LiHg$_2$AlSe$_4$ in No. 82 was studied in PBEsol, where its hole mass (harmonic mean over directions) equals 0.314 m_e, its shear modulus (Hill average) equals 15.66 GPa, its Young's modulus (Hill average) equals 41.99 GPa, its elastic constant C11 equals 56.80 GPa and its elastic constant C12 equals 38.90 GPa.

SnSi$_3$C$_2$Ge$_2$ in No. 8 was studied in PET-OMat-S (machine-learned potential) (remark: without LO-TO splitting), where its highest zone-center phonon equals 751 cm⁻¹.

CaAs$_2$O$_4$ in No. 139 was studied in PBEsol, where its volume equals 12.8 Å³ per atom.

Fe$_5$Zn in No. 123 was studied in PBEsol (remark: doubtful), where its magnetic moment equals 1.85 μB per atom.

Within PBEsol, chalcopyrite AgInS$_2$ in No. 122 (remark: doubtful: the gap is so narrow that the bands may be inverted) is found to have an electron effective mass of 0.06 electron masses.

Within WC, SrLaScO$_4$ in No. 107 is found to have a volume of 14.4 Å³ per atom.

Within HSE06, TiNb$_4$ in No. 12 (uniaxially strained by +1.6% along [100]) is found to have a theoretical band gap of 0.00 eV.

Mg$_3$IrO$_6$ in No. 148 (biaxially strained by +1% in the (0001) plane) was studied in r2SCAN, where its density of states within about 0.4 eV of the Fermi level equals 0.624 states/eV per atom, its energy relative to the unstrained cell equals 1.481 meV/atom and its mean in-plane stress, positive in tension equals 2.393 GPa.

BeHgZn2Te4 in R3m was studied in PET-OMAD-S (machine-learned potential), where its shear modulus (Hill average) equals 19.03 GPa, its Young's modulus (Hill average) equals 50.40 GPa, its elastic constant C11 equals 73.83 GPa, its elastic constant C12 equals 31.50 GPa, its elastic constant C13 equals 31.92 GPa and its elastic constant C33 equals 95.01 GPa.

C$_5$H$_5$BrClN in No. 29 (at 0.5 gigapascals) was studied in rVV10, where its volume equals 11.9 Å³ per atom. Measurements on C5H5BrClN (Pca21) at ambient pressure find a volume of 12.89 Å³/atom (297 K, diffraction).

GdH$_3$ in No. 194 (biaxially strained by +1% in the (0001) plane) was studied in PBEsol, where its magnetic moment equals 1.75 μB per atom.

Within PBEsol, Cs$_2$RbFeF$_6$ in No. 87 (AFM stacking of FM (101) layers) is found to have a volume of 19.3 Å³ per atom.